{"compound": "CuSi2", "space_group": "Fm-3m", "method": "r2SCAN", "volume [Å³/atom]": 14.7}
{"compound": "B3Sc2", "space_group": "Cmcm, orthorhombic", "method": "r2SCAN", "net magnetic moment [μB/atom]": 0.00}
{"compound": "Sb2Sn2Sr", "space_group": "P-3m1, trigonal", "method": "r2SCAN+rVV10", "volume [Å³/atom]": 34.2}
{"compound": "alpha-GeTe", "space_group": "R3m", "system": "carriers: holes", "method": "a model fitted to full electron-phonon transport (PBEsol, on bands fitted to HSE06's, with spin-orbit coupling)", "remark": "not converged", "best power factor with holes, as a mean over directions, by a model fitted to full matrix elements [μW/(cm K²)]": 66}
{"compound": "F2OS(210) surface", "space_group": "Pmn2_1, orthorhombic", "method": "r2SCAN+rVV10", "surface energy [J/m2]": 0.10}
{"compound": "O3SiV", "space_group": "R-3, rhombohedral", "method": "r2SCAN+U", "density [g/cm³]": 4.61}
{"compound": "C2Cl2Zr3", "space_group": "R-3m, rhombohedral", "method": "r2SCAN", "ratio of the second-greatest to the greatest of the three principal plasma energies": 1, "share of sunlight that a flat surface absorbs [%]": 56, "transmittance of daylight through a film 200 nm thick [%]": 0.00, "plasmonic quality −ε1/ε2 at 555 nm": 0.00, "reflectance at 555 nm [%]": 29, "contrast of the reflectance between polarisations at 555 nm [points]": 26}
{"compound": "MgZnS2", "space_group": "P-4m2", "system": "temperature: 300", "method": "Boltzmann equation in PET-MAD, on a structure that the potential relaxed and DFT didn't", "share of the lattice thermal conductivity that is tunnelling between modes at 300 K by the Boltzmann equation in a learned potential [%]": 0.33, "share of the heat-carrying phonons' scattering that is by four-phonon collisions at 300 K by the Boltzmann equation in a learned potential [%]": 8.6, "free path beyond which half of the heat is carried at 300 K by the Boltzmann equation in a learned potential [nm]": 108.7, "lattice thermal conductivity along a at 300 K by the Boltzmann equation in a learned potential [W/(m K)]": 22.50, "lattice thermal conductivity along b at 300 K by the Boltzmann equation in a learned potential [W/(m K)]": 22.50, "lattice thermal conductivity along c at 300 K by the Boltzmann equation in a learned potential [W/(m K)]": 17.09}
{"compound": "BrFSn", "space_group": "Pna2_1, orthorhombic", "method": "r2SCAN", "electronic permittivity by r2SCAN": 4.02}
{"compound": "BrHfS", "space_group": "R3m, rhombohedral", "method": "r2SCAN+rVV10, for the best-conducting or the mean polarisation", "photon energy at which transitions between bands give an ε2 of 1 for the best-conducting or the mean polarisation [eV]": 1.72, "energy of the lowest plasmon for the best-conducting or the mean polarisation [eV]": 0.69}
{"compound": "perovskite LaLuO3", "method": "HSE06", "calculated band gap [eV]": 6.37, "lab value": "optical gap 5.6 eV (at an unstated temperature, on a single crystal)"}
{"compound": "HfO8W2", "space_group": "C2/c, monoclinic", "system": "wavelength: 213, thickness: 1000, diameter: 30, bias: 2, gap: HSE06, bands: semilocal", "method": "HSE06, with r2SCAN's spin-orbit correction", "calculated band gap in the photodiode [eV]": 4.77}
{"compound": "C7Mo4Ti3(01-16) surface", "space_group": "P3m1, trigonal", "method": "r2SCAN", "surface energy [J/m2]": 2.77}
{"compound": "Al4C4Mg3S", "space_group": "R-3m, rhombohedral", "method": "r2SCAN", "shear modulus [GPa]": 88, "Young's modulus [GPa]": 217}
{"compound": "Bi3O11Os2Re", "space_group": "Pnnn, orthorhombic", "method": "r2SCAN", "bulk modulus [GPa]": 176}
{"compound": "AlGaN4SiZn", "space_group": "Pc, monoclinic", "method": "the Bethe-Salpeter equation (on r2SCAN's bands)", "binding energy of the lowest singlet exciton by the Bethe-Salpeter equation [eV]": 0.174, "height of the first bright exciton above the lowest singlet [meV]": 0.000, "separation of the lowest singlet from the first that isn't dark [meV]": 0.000}